Simulation summary

Calculations on ordered Mg₀.₄Zn₀.₆Se₀.₈Te₀.₂ (R3m, no. 160) with r2SCAN (remark: without LO-TO splitting) yield a highest phonon wavenumber at q = 0 (without LO–TO splitting) of 339 cm-1. With PBEsol, we obtain for In2Al5As5Sb2 (R3m) a bulk modulus B of 61 GPa. Calculations on Cu₂TlAlS₄ (I4̄, no. 82) with HSE06 yield a computed energy gap of 1.3 eV. Calculations on Ba3Hf2TiO9 (P-3m1) with r²SCAN+rVV10 yield an electron effective mass of 0.75 m_e. Calculations on Hf₃VN₄ (P6̄m2, no. 187) with r2SCAN yield a density of 12.24 g/cm3, a ⟨dNN⟩ of 2.206 angstrom, an a-axis lattice constant of 3.059 angstrom, a c lattice constant of 10.75 angstrom and a mean bond length between the V site and its 6 nearest neighbours of 2.154 angstrom. Calculations on Hf₂TaMoS₄Se₄ (C2/m, no. 12) with rVV10 (remark: not the ground state) yield a density of states within about 0.4 eV of the Fermi energy of 0.394 states/eV per atom, a spin polarization near the Fermi level of 18.74 %, a shear modulus (VRH average) of 24.53 GPa, a polycrystalline Young's modulus (Hill) of 59.10 GPa, a largest local magnetic moment (spin contribution) of 1.522 μ_B and a Voigt-Reuss-Hill Poisson ratio ν_VRH of 0.204. Calculations on RuCu₃ (Pmmm, no. 47) (fixed RuIr₃ cell) with r2SCAN yield a ⟨dNN⟩ of 2.684 angstrom and a mean bond length between the Cu site and its 12 nearest neighbours of 2.709 angstrom. Calculations on SrPb₄Se₂S₃ (Immm, no. 71) with r²SCAN+rVV10+SOC yield a ΔHf of -1.0 eV per atom. With r2SCAN, we obtain for Rb₂ZrClI₃Br₂ (Cm, no. 8) (uniaxial [001] strain of +3%, laterally clamped) a ⟨dNN⟩ of 2.873 angstrom, a smallest first-neighbour distance of zirconium of 2.456 angstrom and a d_max from Zr to its first coordination shell of 2.901 angstrom. Calculations on CaHfF6 (Fm-3m) with r2SCAN yield a computed minimum direct band gap of 8.252 eV. Experimentally, Ti3Ir (Pm-3n) has a band gap of 0 eV (A15, a metal, no gap). Calculations on A15 Ti₃Ir (Pm3̄n, no. 223) with BEEF-vdW yield a computed energy gap of 0.0 eV. Calculations on Ca3NbVO8 (Cm) with PET-OMat-S (machine-learned potential) yield a V/N of 15 Å³/atom. Calculations on IrRhPt₄Al₄ (C2/m, no. 12) with PBEsol yield a longitudinal wave speed cL in a polycrystal of 4.829 km s⁻¹, a transverse acoustic velocity vT in polycrystalline form of 2.506 km s⁻¹ and a Debye temperature from elastic constants of 338.9 K. With rSCAN, we obtain for ordered Zn₀.₅Cd₀.₅Te (Cm, no. 8) a computed energy gap of 1.3 eV. With LDA, we obtain for pyrochlore Lu₂Ti₂O₇ (uniaxial [001] strain of +1%, laterally clamped) a computed energy gap of 2.5 eV. With r2SCAN, we obtain for HfNb₂CN₂ (Immm, no. 71) (fixed HfZr₂CN₂ cell) a ⟨dNN⟩ of 2.242 angstrom and a mean bond length between the Nb site and its 6 nearest neighbours of 2.312 angstrom. Calculations on Ti3RePd2 (P4/mmm) (on the lattice of Ti3ReNi2) with PBEsol yield a lowest zone-centre optic mode frequency (negative when imaginary) of 109.7 cm-1. With r²SCAN+SOC, we obtain for YScPdAg (Amm2, no. 38) a computed energy gap of 0.0 eV. With r²SCAN+D3(BJ), we obtain for ordered CaI₁.₂₅Cl₀.₇₅ (Cm, no. 8) an average distance from I to its 3 nearest neighbors of 3.116 angstrom and an average distance from Cl to its 3 nearest neighbors of 2.772 angstrom. With r2SCAN, we obtain for Zn₃InAlSeS₅ (R3, no. 146) a V/N of 22 Å³/atom. With LDA, we obtain for CdZn₂S₃ (P31m, no. 157) a V/N of 20 Å³/atom. With PBEsol, we obtain for 2H-YCuO₂ (P6₃/mmc, no. 194) (+3.6% shear deformation between [112̄0] and [11̄00]) a static dielectric constant κ of 11. With r2SCAN, we obtain for CdHgZnSe₃ (Cm, no. 8) a ΔHf of -0.6 eV per atom. As measured, LaVO4 (P21/c) has a volume of 13.90 Å³/atom (293 K, diffraction). With HSE06, we obtain for LaVO₄ (I4₁/a, no. 88) a V/N of 13 Å³/atom. With PET-OMat-S (machine-learned potential), we obtain for GaAl₃As₂BiSb (Cm, no. 8) a ΔHf of -0.2 eV per atom. With r2SCAN, we obtain for CaY2F8 (C2/m) an electron effective mass of 0.65 m_e. With r2SCAN, we obtain for ordered Mg₀.₂Cd₀.₄Hg₀.₄Te (Imm2, no. 44) (remark: without LO-TO splitting) a highest phonon wavenumber at q = 0 (without LO–TO splitting) of 263 cm-1. With PBEsol, we obtain for SrMg2Ti2O7 (Imm2) (at 12 GPa) a computed minimum direct band gap of 2.683 eV. Calculations on YMnIrGe₂ (F222, no. 22) with r2SCAN yield a V/N of 18 Å³/atom. Calculations on ordered Ge₀.₅Si₀.₅O₂ (Cmmm, no. 65) with PET-OMat-S (machine-learned potential) yield a Tr(κL)/3 at 300 K of 39.99 W/(m·K) and a κl,avg (300 K, no isotope scattering) of 41.57 W/(m·K). Calculations on CaCd₂Zn₂S₅ (R3m, no. 160) with optB88-vdW (remark: doubtful: it includes the strain energy of another functional's geometry) yield a ΔHf of -1.0 eV per atom. With r2SCAN, we obtain for WMo₈ (I4/mmm, no. 139) a lowest zone-centre optic mode frequency (negative when imaginary) of 125.3 cm-1.